Simulation summary

When hexagonal HfCr2AlC2 [P6_3/mmc] is calculated with PET-OMat-S (machine-learned potential), the elastic stiffness coefficient c44 is 120.5 GPa, the νH is 0.209, the longitudinal sound velocity vl (polycrystalline) is 6.227 km s⁻¹, the polycrystalline transverse sound velocity is 3.778 km s⁻¹ and the elastic Debye temperature θD is 543.7 K. When tetragonal CaZn2O3 [I-4m2] is calculated with rigid-ion Morse (force field) (remark: without LO-TO splitting), the highest optical phonon frequency at Γ is 611 cm⁻¹. We ran DFT (r2SCAN) on orthorhombic HfSiO4 [Cmmm] (-2.4% biaxial strain in the (010) plane) and found that its volume per atom is 10 A^3/atom. Measurements on unstrained HfSiO4 (I41/amd) find a volume of 10.73 Å³/atom (diffraction). When orthorhombic MgAl2O4 [Cmcm] is calculated with DFT (r2SCAN), the VRH shear modulus G is 137.5 GPa, the modulus of elasticity (Hill average) is 341.7 GPa, the νH is 0.243, the longitudinal sound velocity vl (polycrystalline) is 10.09 km s⁻¹ and the polycrystalline transverse sound velocity is 5.880 km s⁻¹. In the lab, MgAl2O4 (Fd-3m) shows a Young's modulus of 250 GPa (ceramic). In the lab, MgAl2O4 (spinel, Fd-3m) shows a shear modulus of 107.2 GPa (single crystal, 298 K, Hill average from single-crystal elastic constants, ultrasonic pulse), a Poisson's ratio of 0.26 (polycrystal), a longitudinal speed of sound of 9.95 km/s and a transverse speed of sound of 5.471 km/s (single crystal, 298 K, Hill average from single-crystal elastic constants, ultrasonic pulse). We ran DFT-PBEsol on tetragonal Pb4CdS4Te [I4/m] (+1% uniaxial strain along [100]) and found that its CBM effective mass is 0.22 m_e. When orthorhombic BiCN2F [Cmcm] is calculated with DFT-PBEsol (remark: doubtful), the direction-averaged hole mass mh (harmonic mean) is 0.673 m_e. When monoclinic Hf5PbSe8 [C2/m] (-1% biaxial strain in the (100) plane) is calculated with rVV10, the volume per atom is 24 A^3/atom. We ran HSE12 on orthorhombic Hg2Cd3Se4Te [Imm2] (-1% biaxial strain in the (100) plane) and found that its theoretical Eg is 0.8 eV. We ran DFT-PBEsol on monoclinic V4Cu5O12 [C2/c] (remark: doubtful) and found that its volume per atom is 10 A^3/atom. We ran DFT (r2SCAN) on orthorhombic AgSbSe [Pnma] (+1.6% uniaxial strain along [001]) and found that its theoretical Eg is 0.2 eV. We ran DFT-PBEsol on monoclinic Co3PtAl2 [Cm] and found that its ⟨dNN⟩ (Pt site, 12-fold coordination) is 2.642 angstrom. When trigonal RbLiSnF6 [P312] is calculated with PET-MAD-S 1.6 (machine-learned potential), the lowest zone-center optical phonon frequency (negative if imaginary) is 67.12 cm⁻¹. When hexagonal GaS [P6_3/mmc] (started as wurtzite) is calculated with DFT (LDA) (remark: doubtful: it includes the strain energy of another functional's geometry), the relative total energy (Pnnm phase taken as zero) is 207.2 meV atom⁻¹. When trigonal Sn6Ge5C [P3m1] is calculated with DFT (r2SCAN), the density ρ is 5.671 g cm⁻³, the ⟨dNN⟩ is 2.516 angstrom, the cell parameter a is 4.168 angstrom, the c-axis length is 21.17 angstrom and the ⟨dNN⟩ (C site, 4-fold coordination) is 2.403 angstrom. When V2N [P42/mnm] is calculated with hybrid DFT (HSE06), the lowest zone-center optical phonon frequency (negative if imaginary) is -134.6 cm⁻¹. When cubic CaRuO3 [Pm-3m] is calculated with DFT (r2SCAN), the formation enthalpy is -1.9 eV per atom.